Computed values

manganese monogermanide (MnGe) (space group P2₁3), +1.5% uniaxial deformation along [001] / DFT-PBEsol / magnetic moment: 0.9 μB/atom; vs observed: unstrained MnGe (B20, P213): saturation moment per atom 0.95 μB (in a saturating field, 5 K, approximate; field-induced technical saturation above about 13 T, helimagnet, magnetization curves)
spinel magnesium chromite / DFT (r2SCAN) (remark: not the ground state) / magnetic moment: 0.9 μB/atom
Fe₃Ir₄Co (space group I4/mmm) / optB88-vdW / magnetic moment: 0.8 μB/atom
SnGaMn (space group I4/mmm), opposite spins on successive (110) layers / DFT-PBEsol / magnetic moment: 0.0 μB/atom
CrCdTlCl₆ (space group P312) / sX-LDA / magnetic moment: 0.3 μB/atom
LaIrSbO6 (space group P312), -4.5% biaxial strain in the (0001) plane, other dimensions held / vdW-DF2 / magnetic moment: 0.1 μB/atom
C₂₀H₁₆Br₄FeS₈Se₈ (space group P-1), +1% uniaxial deformation along [010] / SOGGA / magnetic moment: 0.1 μB/atom
Co₃RuGeSi₃ (space group R3), -3% (0001) biaxial strain, out-of-plane dimension fixed / DFT (LDA) / magnetic moment: 0.0 μB/atom
VAg₃Sc₃S₈ (space group R-3m) / HISS / magnetic moment: 0.1 μB/atom
Sn₂TiIn₃O₆ (space group C2/c) / BEEF-vdW / magnetic moment: 0.1 μB/atom
holmium polonide (HoPo) (space group I4/mmm), ε_biax = +3% in the (001) plane / DFT (LDA) / magnetic moment: 0.0 μB/atom
Os2Co3Ge (space group P-3m1) / WC / magnetic moment: 0.3 μB/atom
Ni₇CoB₄ (space group Amm2), +2% uniaxial deformation along [001] / DFT-PBEsol / magnetic moment: 0.0 μB/atom
Al₃Fe₄Ge (space group P4/mmm) / DFT (LDA) / magnetic moment: 0.1 μB/atom
nickel oxide (NiO) (space group I4/mmm), up-up-down spin configuration / hybrid DFT (HSE06) / magnetic moment: 0.3 μB/atom
Ni₅Sc (space group P6/mmm) / DFT-PBEsol / magnetic moment: 0.2 μB/atom
Al₄CuCo₃ (space group Pmmm) / DFT-PBEsol / magnetic moment: 0.1 μB/atom
Pt₂Sn₂VS₁₀ (space group P-3m1), same cell size and shape as VSn₂Pt₂Se₁₀ / r2SCAN+D3(BJ) / magnetic moment: 0.1 μB/atom
AuEuP (space group I-4m2) / DFT-PBEsol / magnetic moment: 2.3 μB/atom
HfCuF6 (space group P-3) / DFT (r2SCAN) / magnetic moment: 0.1 μB/atom
WVS₃Se (space group P3m1) / HSE06+D3(BJ) / magnetic moment: 0.2 μB/atom
sodium ferrite (NaFeO₂) (space group P2/c) / DFT-PBEsol / magnetic moment: 0.0 μB/atom; vs observed: NaFeO2 (R-3m): saturation moment per atom 1.25 μB (in a saturating field, pulsed-field magnetization to 25 T)
FeKF₆ (space group R-3) / hybrid DFT (HSE06) / magnetic moment: 0.4 μB/atom
HoKRb₂F₆ (space group I4/m) / hybrid DFT (HSE06) / magnetic moment: 0.4 μB/atom
PuB₂C (space group R-3m), +4.5% (10-10) biaxial strain, out-of-plane dimension fixed / DFT-PBEsol / magnetic moment: 1.2 μB/atom
Ga₂Cr₂Se₅ (space group P-3m1) / BEEF-vdW / magnetic moment: 0.9 μB/atom
VTiMnS₄ (space group Cm) / DFT (r2SCAN) / magnetic moment: 0.5 μB/atom
HfTa2VO8 (space group C222), at 6 GPa / MS2 / magnetic moment: 0.2 μB/atom
ordered MnS₀.₇₅Se₀.₂₅ (space group P3m1), same cell size and shape as Cd₄S₃Se / DFT (r2SCAN) / magnetic moment: 2.5 μB/atom
BiFeO3 (space group P4mm) / DFT (r2SCAN) / magnetic moment: 0.0 μB/atom; vs observed: BiFeO3 (perovskite): saturation moment per atom 0.01 μB (in a saturating field, 5 K, weak ferromagnetism of canted antiferromagnet, epitaxial film, SQUID magnetometry)
neptunium diantimonide (NpSb₂) (space group Cmce) / DFT-PBEsol / magnetic moment: 1.2 μB/atom
ZnMn2TiO6 (space group R3), +1.5% biaxial strain in the (0001) plane, other dimensions held / r2SCAN+rVV10 / magnetic moment: 0.2 μB/atom